Calculated properties

| Crystal | Space group | System | lab value | Method | Remark | Result |
|---|---|---|---|---|---|---|
| Ga3InBi4 | Cm | - | - | revPBE+D3(BJ) | doubtful | mean density of states in a window of roughly ±0.2 eV centred on EF 0.068 states/eV per atom |
| Bi2InGaO6 | P-3m1 | - | - | DFT-LDA | doubtful | mean density of states in a window of roughly ±0.2 eV centred on EF 0.041 states/eV per atom |
| alpha-titanium | - | - | - | DFT (PBE) | - | mean density of states in a window of roughly ±0.2 eV centred on EF 1.093 states/eV per atom; Fermi velocity averaged over the Fermi surface 2.715 10⁵ m/s |
| ZrSnP2I2 | Pm | - | - | PBE+D3(BJ) | doubtful | mean density of states in a window of roughly ±0.2 eV centred on EF 0.328 states/eV per atom |
| CaTiB4C4 | P4/m | -1% equibiaxial strain in (001) | - | vdW-DF | - | mean density of states in a window of roughly ±0.2 eV centred on EF 0.137 states/eV per atom |
| PtCoCu2 | R3m | - | - | optB88-vdW | - | mean density of states in a window of roughly ±0.2 eV centred on EF 0.851 states/eV per atom; Fermi velocity averaged over the Fermi surface 3.638 10⁵ m/s; spin polarization near the Fermi level -59.89 %; maximum spin magnetic moment on a single atom 1.719 μB |
| nickeline (nickel monoarsenide) | - | - | - | DFT-LDA | - | mean density of states in a window of roughly ±0.2 eV centred on EF 0.609 states/eV per atom; Fermi velocity averaged over the Fermi surface 5.248 10⁵ m/s |
| Ta3GeSn2 | P3m1 | - | - | SCAN | - | mean density of states in a window of roughly ±0.2 eV centred on EF 0.683 states/eV per atom |
| La2TiVO6 | Fm-3m | - | - | WC | - | mean density of states in a window of roughly ±0.2 eV centred on EF 0.403 states/eV per atom; spin polarization near the Fermi level 24.57 %; maximum spin magnetic moment on a single atom 1.232 μB |
| WZrSe4 | P3m1 | - | - | GFN1-xTB (tight binding) | doubtful: it relaxed to a cell whose proportions differ from the given one's by over 8% | mean density of states in a window of roughly ±0.2 eV centred on EF 0.462 states/eV per atom |
| Nb4CN3 | P-3m1 | - | - | DFT-LDA | - | mean density of states in a window of roughly ±0.2 eV centred on EF 0.363 states/eV per atom |
| rock-salt CrN | Fm-3m | - | ordered moment 2.4 μB (for Cr, in the orthorhombic phase below the Néel point, by neutron diffraction) | DFT (r2SCAN) | not the ground state | mean density of states in a window of roughly ±0.2 eV centred on EF 0.372 states/eV per atom; Fermi velocity averaged over the Fermi surface 2.556 10⁵ m/s; spin polarization near the Fermi level 74.53 %; maximum spin magnetic moment on a single atom 2.691 μB |
| Hf2SSe2Te | P3m1 | - | - | SCAN | - | mean density of states in a window of roughly ±0.2 eV centred on EF 0.172 states/eV per atom |
| tantalum trialuminide | Pm-3m | fixed TaIr3 cell | - | DFT (PBEsol) | - | mean density of states in a window of roughly ±0.2 eV centred on EF 0.518 states/eV per atom; Fermi velocity averaged over the Fermi surface 5.832 10⁵ m/s |
| RuIrGeSi | Pmn2_1 | - | - | AM05 | - | mean density of states in a window of roughly ±0.2 eV centred on EF 0.321 states/eV per atom |
| RuPt | P4/mmm | -0.8% equibiaxial strain in (001) | - | DFT-LDA | - | mean density of states in a window of roughly ±0.2 eV centred on EF 1.279 states/eV per atom; Fermi velocity averaged over the Fermi surface 5.049 10⁵ m/s; strain energy 2.656 meV/atom; average in-plane normal stress (+ tensile, − compressive) -3.943 GPa |
| B4N2AsP | P1 | +1% [001] uniaxial strain | - | DFT (PBEsol) | - | mean density of states in a window of roughly ±0.2 eV centred on EF 0.147 states/eV per atom; strain energy 0.692 meV/atom; stress along the uniaxial loading direction (positive for tension) 1.990 GPa |
| Sc2CuS3Se | P-6m2 | +1.5% [11-20] uniaxial strain | - | DFT-LDA | - | mean density of states in a window of roughly ±0.2 eV centred on EF 0.346 states/eV per atom; spin polarization near the Fermi level -37.24 %; maximum spin magnetic moment on a single atom 0.251 μB; stress along the uniaxial loading direction (positive for tension) 1.403 GPa |
| CaZrPd4P4 | C2/m | - | - | PW91+SOC | - | mean density of states in a window of roughly ±0.2 eV centred on EF 0.346 states/eV per atom |
| Ta2Nb4CN2 | C2 | +0.5% [001] uniaxial strain | - | DFT (PBE) | - | mean density of states in a window of roughly ±0.2 eV centred on EF 0.333 states/eV per atom; strain energy 0.331 meV/atom; stress along the uniaxial loading direction (positive for tension) 1.750 GPa |
| MnNiBi2 | P-3m1 | - | - | DFT (PBEsol) | - | mean density of states in a window of roughly ±0.2 eV centred on EF 0.691 states/eV per atom; spin polarization near the Fermi level -29.80 %; maximum spin magnetic moment on a single atom 3.661 μB |
| fct iron platinum | - | - | ordered moment 2.8 μB (for Fe, by neutron diffraction, on a bulk sample) | LDA (VWN) | - | mean density of states in a window of roughly ±0.2 eV centred on EF 0.680 states/eV per atom; spin polarization near the Fermi level -30.46 %; maximum spin magnetic moment on a single atom 2.777 μB |
| LuTi2S4I | P4/mmm | - | - | DFT (PBE) | - | mean density of states in a window of roughly ±0.2 eV centred on EF 0.539 states/eV per atom |
| CoIrAl2 | P4/mmm | - | - | DFT (PBE) | - | mean density of states in a window of roughly ±0.2 eV centred on EF 0.277 states/eV per atom; Fermi velocity averaged over the Fermi surface 4.587 10⁵ m/s; spin polarization near the Fermi level 28.58 %; maximum spin magnetic moment on a single atom 0.354 μB |
| TiMo3N4 | P-3m1 | +2% biaxial strain in the (0001) plane | - | RPBE | - | mean density of states in a window of roughly ±0.2 eV centred on EF 0.426 states/eV per atom |
| Nb2Ti3N5 | I4/mmm | +1% uniaxial strain along [100] | - | DFT (r2SCAN) | - | mean density of states in a window of roughly ±0.2 eV centred on EF 0.444 states/eV per atom; strain energy 1.264 meV/atom; stress along the uniaxial loading direction (positive for tension) 4.159 GPa |
| TaW2N3 | I4/mmm | - | - | DFT (PBE) | - | mean density of states in a window of roughly ±0.2 eV centred on EF 0.555 states/eV per atom |
| NbW3S8 | - | isolated sheet, +2.4% uniaxial strain along the shortest lattice vector | - | DFT (PBEsol) | - | mean density of states in a window of roughly ±0.2 eV centred on EF 0.285 states/eV per atom; strain energy 6.255 meV/atom; uniaxial stress (tension positive) 2.916 N/m |
| WReS4 | - | isolated sheet, +2% uniaxial strain along the shortest lattice vector | - | MS2 | - | mean density of states in a window of roughly ±0.2 eV centred on EF 0.468 states/eV per atom |
| AuNiIn | P6_3/mmc | - | - | DFT (PBE) | - | mean density of states in a window of roughly ±0.2 eV centred on EF 0.448 states/eV per atom |
| PtCoSi | F-43m | - | - | DFT (r2SCAN) | - | mean density of states in a window of roughly ±0.2 eV centred on EF 1.049 states/eV per atom; Fermi velocity averaged over the Fermi surface 2.871 10⁵ m/s |
| ReSSe | R3m | - | - | LDA (VWN) | - | mean density of states in a window of roughly ±0.2 eV centred on EF 0.679 states/eV per atom; Fermi velocity averaged over the Fermi surface 3.581 10⁵ m/s |